DFT (LDA) run on 1T-zirconium ditelluride (P-3m1) (remark: without LO-TO splitting) finished: highest Γ-point phonon frequency = 223 cm-1
DFT-r2SCAN run on orthorhombic ordered In0.2Ga0.8Sb (Imm2) (remark: without LO-TO splitting) finished: highest Γ-point phonon frequency = 219 cm-1
DFT-r2SCAN run on cubic GaIr2Ti (Fm-3m), cell parameters taken from MnIr2Ga (remark: without LO-TO splitting) finished: highest Γ-point phonon frequency = 259 cm-1
DFT-PBEsol run on hexagonal diamond Si (P63/mmc), -3% biaxial strain in the (10-10) plane (remark: without LO-TO splitting) finished: highest Γ-point phonon frequency = 522 cm-1; vs measured: unstrained Si (4-layer polytype, P63/mmc): highest zone-centre phonon 516 cm⁻¹ (powder, Raman at room temperature)
PET-OMAD-S (machine-learned potential) run on B2 TiRu (Pm-3m) (remark: without LO-TO splitting) finished: highest Γ-point phonon frequency = 216 cm-1
DFT-HSE06 run on tetragonal SnTa2 (I4/mmm) (remark: without LO-TO splitting) finished: highest Γ-point phonon frequency = 200 cm-1
DFT-r2SCAN run on BaZn3In (I4mm) (remark: without LO-TO splitting) finished: highest Γ-point phonon frequency = 152 cm-1
DFT-r2SCAN run on monoclinic AlIn3P3Sb (Cm) (remark: without LO-TO splitting) finished: highest Γ-point phonon frequency = 399 cm-1
CHGNet 0.3.0 (machine-learned potential) run on SrVO2 (R-3m) (remark: not the ground state; without LO-TO splitting) finished: highest Γ-point phonon frequency = 379 cm-1
MACE-MPA-0 (machine-learned potential) run on Nb2GaAl3 (R-3m), at 6 GPa (remark: without LO-TO splitting) finished: highest Γ-point phonon frequency = 567 cm-1
DFT-PBEsol run on 2H-silicon carbide (P6_3mc), +1.2% shear deformation between [11-20] and [1-100] (remark: without LO-TO splitting) finished: highest Γ-point phonon frequency = 828 cm-1; vs measured: unstrained SiC (3C (zinc blende), F-43m): highest zone-centre phonon 797.5 cm⁻¹ (292 K, FTIR reflectance)
PET-OMat-S (machine-learned potential) run on monoclinic Cu2TaW (Pm) (remark: without LO-TO splitting) finished: highest Γ-point phonon frequency = 260 cm-1
DFT-r2SCAN run on GeSi4C5 (I-4) (remark: without LO-TO splitting) finished: highest Γ-point phonon frequency = 858 cm-1
DFT-PBEsol run on cubic CaF6Pd (Fm-3m) (remark: without LO-TO splitting) finished: highest Γ-point phonon frequency = 628 cm-1
DFT (LDA) run on beta-tin (I4_1/amd), -1% [001] uniaxial strain (remark: without LO-TO splitting) finished: highest Γ-point phonon frequency = 129 cm-1; vs measured: Sn (β-Sn, I41/amd): highest zone-centre phonon 126.6 cm⁻¹ (Γ5 mode, zero-pressure value of fit to pressure data, Raman spectroscopy)
DFT-PBEsol run on hexagonal BeNaP (P-6m2) (remark: without LO-TO splitting) finished: highest Γ-point phonon frequency = 662 cm-1